Calculated properties

[DFT-LDA] AgYSe2 in C2/m, -1% equibiaxial strain in (010): strain energy = 1.334 meV/atom, average in-plane stress (tensile positive) = -0.861 GPa
[PET-OMat-S+D3(BJ) (machine-learned potential)] PdHfBa2O6 in Fm-3m: Hill shear modulus = 96.35 GPa, E_Hill = 239.8 GPa, single-crystal elastic constant C11 = 305.9 GPa, single-crystal elastic constant C12 = 81.46 GPa, single-crystal elastic constant C44 = 87.01 GPa, Poisson's ratio (Voigt–Reuss–Hill average) = 0.244
[GFN1-xTB (tight binding)] Ga2Al4P3As3 in P3m1: V/N = 21.9 Å3/atom
[PET-OMat-S (machine-learned potential)] ScBrI2 in P21/m (remark: doubtful: it relaxed to a cell whose proportions differ from the given one's by over 8%; without LO-TO splitting): highest Γ-point phonon frequency = 254 1/cm
[GAM] Ba2V2Se2OF2 in I4/mmm (remark: not the ground state): heat of formation = -2.01 eV per atom
[PET-OMat-S (machine-learned potential)] hcp Ir in P63/mmc, +1.2% equibiaxial strain in (11-20): strain energy = 7.523 meV/atom, average in-plane stress (tensile positive) = 6.812 GPa
[HSE06+D3] SnCl3Br in Pmn21, at 4.5 GPa (remark: without LO-TO splitting): highest Γ-point phonon frequency = 403 1/cm
[r2SCAN meta-GGA] Ru2CaO6 in P-31m: cell parameter a = 5.213 Å, lattice parameter c = 4.780 Å, ρ = 4.993 g/cc, mean nearest-neighbour distance = 1.980 Å
[DFT (PBEsol)] MgNiGa in I4mm: DOS within ~0.2 eV of EF = 0.378 states/eV per atom, mean Fermi speed = 5.926 10⁵ m/s, Hill shear modulus = 46.00 GPa, E_Hill = 117.5 GPa, single-crystal elastic constant C11 = 129.3 GPa, single-crystal elastic constant C12 = 90.93 GPa
[HSE06+D3] ordered GaTe0.5S0.5 in P63mc, at 2 GPa: lowest zone-center optical phonon frequency (negative if imaginary) = 17.62 1/cm
[r2SCAN+D3(BJ)] Cs2NaGaH6 in Fm-3m, on the lattice of Cs2NaInH6: lowest zone-center optical phonon frequency (negative if imaginary) = 71.49 1/cm, mean clamped-ion dielectric constant = 3.651, directionally averaged long-wavelength refractive index = 1.911, birefringence n∥ − n⊥ relative to the optic axis = 0.000
[DFT (PBEsol)] CaB2O4 in Cccm: V/N = 9.5 Å3/atom [expt.: CaB2O4 (Pccn): volume = 10.35 Å³/atom (diffraction)]
[LDA (VWN)] Zn2CuSi in Pmm2, cell parameters taken from CuZn2Al: theoretical E_gap = 0.00 eV
[WC] SrMnIrAs2 in F222: DOS within ~0.4 eV of EF = 0.535 states/eV per atom, largest atomic spin magnetic moment = 2.354 μ_B
[PET-MAD-S 1.6 (machine-learned potential)] Zn2Zr3La2 in R3m (remark: without LO-TO splitting): highest Γ-point phonon frequency = 209 1/cm
[r2SCAN meta-GGA] ZnAgHf in P-6m2: ρ(300 K) = 29.8 μΩ·cm
[evGW0@r2SCAN] NaRbTe in P4/nmm: theoretical Eg^dir = 3.809 eV
[PET-OMat-S (machine-learned potential)] ZnPt2Cu in I-4m2: Hill shear modulus = 36.57 GPa, E_Hill = 102.5 GPa, single-crystal elastic constant C11 = 199.5 GPa, single-crystal elastic constant C12 = 158.0 GPa, single-crystal elastic constant C13 = 157.6 GPa, single-crystal elastic constant C33 = 208.8 GPa
[rVV10] Sn2Ta2S7Se in P3m1, +1.5% uniaxial deformation along [11-20] (remark: without LO-TO splitting): highest Γ-point phonon frequency = 352 1/cm
[HSE06 hybrid DFT] NbLaCa2O6 in R3: theoretical E_gap = 5.33 eV
[mBEEF] In5CuY in P4/mmm: V/N = 23.1 Å3/atom
[GAM] InCoPdSc in F-43m: heat of formation = -0.41 eV per atom
[GFN1-xTB (tight binding)] WMo2S2Se4 in Cm: lowest zone-center optical phonon frequency (negative if imaginary) = 81.08 1/cm
[BEEF-vdW] Fe3GaSi2 in P6/mmm: net magnetic moment μ = 0.00 μB per atom
[N12-SX] ordered Cs0.4Li0.6I in C2/m, at 8 GPa: theoretical Eg^dir = 4.595 eV
[HSE06 hybrid DFT] PtAl3Mo4 in Fmm2 (remark: doubtful: it includes the strain energy of another functional's geometry): heat of formation = -0.26 eV per atom
[rVV10] GaScTe3 in Cmc21: V/N = 32.0 Å3/atom
[DFT-LDA] CaSn2Sb in P4/mmm, -1.5% biaxial strain in the (001) plane: lowest zone-center optical phonon frequency (negative if imaginary) = 59.41 1/cm
[r2SCAN meta-GGA] Ba2P in I4/mmm, cell parameters taken from Ba2As: DOS within ~0.2 eV of EF = 0.532 states/eV per atom
[PET-OMat-S (machine-learned potential)] ordered Hf0.5Ti0.5Rh3 in P4/mmm: single-crystal elastic constant C44 = 151.6 GPa, Poisson's ratio (Voigt–Reuss–Hill average) = 0.278, polycrystalline longitudinal sound velocity = 5.601 km/s, transverse elastic wave velocity in the polycrystal = 3.105 km/s, Debye temperature (elastic) = 419.6 K
[r2SCAN meta-GGA] SnCd2GeP4 in I-4, +2.4% equibiaxial strain in (100): strain energy = 7.991 meV/atom, average in-plane stress (tensile positive) = 2.172 GPa
[HSE06 hybrid DFT] ZnCuGe in F-43m: DOS within ~0.2 eV of EF = 0.258 states/eV per atom, mean Fermi speed = 12.86 10⁵ m/s, Hill shear modulus = 28.69 GPa, E_Hill = 77.61 GPa, single-crystal elastic constant C11 = 111.8 GPa, single-crystal elastic constant C12 = 75.50 GPa